With PBEsol, we obtain for Cs2LiInCl6 [R-3m] ((0001)-plane biaxial strain: -1.6%) an electron effective mass of 0.70 m_0.
Experimentally, ZnO (phase not stated) has a band gap of 3.35 eV (bulk, listed as optical band gap). With mBJ, we obtain for body-centered tetragonal zinc(II) oxide a calculated band gap of 2.52 eV.
With HSE06, we obtain for Y6ScInN8 [P2/m] a calculated minimum direct band gap of 1.461 eV.
With r²SCAN, we obtain for TaAl3 [Imm2] a DOS near EF (about ±0.2 eV) of 0.355 states/eV per atom and a Fermi-surface average of vF of 7.138 10⁵ m/s.
With r2SCAN+rVV10, we obtain for KLaHf2O6 [Amm2] (remark: doubtful) an electron effective mass of 0.70 m_0.
In experiments on BN (F-43m), the bulk modulus is 400 GPa (zinc blende, 300 K, adiabatic, derived from elastic constants). With PBEsol+D3(BJ), we obtain for BN [F-43m] an incompressibility of 392 GPa.
With PBEsol, we obtain for KNaMgF4 [I4mm] ((001)-plane biaxial strain: -1.2%) a perpendicular strain ε⊥ along the (001) normal of 0.748 %.
With PET-MAD-S 1.6+D3(BJ) (machine-learned potential), we obtain for Hg4Zn4S3Te5 [P3m1] (remark: without LO-TO splitting) a highest optical phonon frequency at Γ of 320 cm⁻¹.
Calculations on In3GaTeSe3 [P3m1] with PET-OMat-S+D3(BJ) (machine-learned potential) yield a cell volume per atom of 29.4 A^3/atom.
Calculations on a sheet of VS2 (on the lattice of VSe2) with r²SCAN yield a CBM depth below vacuum of 5.66 eV.
As measured, unstrained AlP (cubic, F-43m) has a density of 2.4 g/cm³ (300 K). With PBEsol, we obtain for cubic aluminium phosphide (-1.5% [001] uniaxial strain) a mass density of 2.366 g/cm^3, an average distance from each atom to its closest neighbor of 2.364 Å, a shortest center-to-vertex distance in the P coordination polyhedron of 2.364 Å, a longest P bond length in the first coordination shell of 2.364 Å and a mean strain normal to the load axis of 0.520 %.
Experiment gives HfSi (Pnma) a formation enthalpy of -142 kJ/mol (298 K). With LDA, we obtain for FeB-type hafnium monosilicide [Pnma] a formation energy from the elements of -0.90 eV per atom.
When NaBS2 (R-3c) is measured, the volume is 20.65 Å³/atom (diffraction). Calculations on NaBS2 [P21/c] with PBEsol yield a cell volume per atom of 24.9 A^3/atom.
With PBE, we obtain for ScAl2BN4 [Pm] a hole conductivity effective mass (directional harmonic mean) of 1.736 m_0.
With r²SCAN, we obtain for SiSn [Pm-3m] (at 2 GPa) a DOS near EF (about ±0.2 eV) of 0.489 states/eV per atom, a Fermi-surface average of vF of 15.62 10⁵ m/s and a relative enthalpy ΔH vs. the I-4m2 polymorph of 195.8 meV/atom.
Calculations on TiSnS4 [Imma] with PBE (remark: without LO-TO splitting) yield a highest optical phonon frequency at Γ of 342 cm⁻¹.
With MACE-MPA-0 (machine-learned potential), we obtain for Cu2InGaO4 [P-6m2] a cell volume per atom of 13.0 A^3/atom.
With PET-OMat-S+D3(BJ) (machine-learned potential), we obtain for Cu2PbSiSe4 [I-4] a formation energy from the elements of -0.19 eV per atom.
With PET-OMat-S (machine-learned potential), we obtain for Al3AsSb2 [P3m1] a lowest q = 0 optical phonon frequency ν_opt (minus sign if imaginary) of 34.34 cm⁻¹.
Calculations on Cu4AlGa3O8 [P-3m1] ((0001)-plane biaxial strain: -2.4%) with PET-OMAD-S (machine-learned potential) yield a cell volume per atom of 10.3 A^3/atom.
With r²SCAN, we obtain for Al4N2AsSb [P-42m] a DOS near EF (about ±0.2 eV) of 0.226 states/eV per atom.
Calculations on KCa4AsO3 [P-6m2] with PBE yield a cell volume per atom of 24.5 A^3/atom.
When unstrained ZnS (sphalerite, F-43m) is measured, the density is 4.09 g/cm³. With PBEsol, we obtain for sphalerite (zinc(II) sulfide) ((110)-plane biaxial strain: -0.75%) a mass density of 4.245 g/cm^3, an average distance from each atom to its closest neighbor of 2.311 Å, a shortest center-to-vertex distance in the S coordination polyhedron of 2.311 Å, a longest S bond length in the first coordination shell of 2.316 Å and a perpendicular strain ε⊥ along the (110) normal of 0.580 %.
Calculations on CoPtGeSi [P4mm] with LDA yield a cell volume per atom of 13.2 A^3/atom.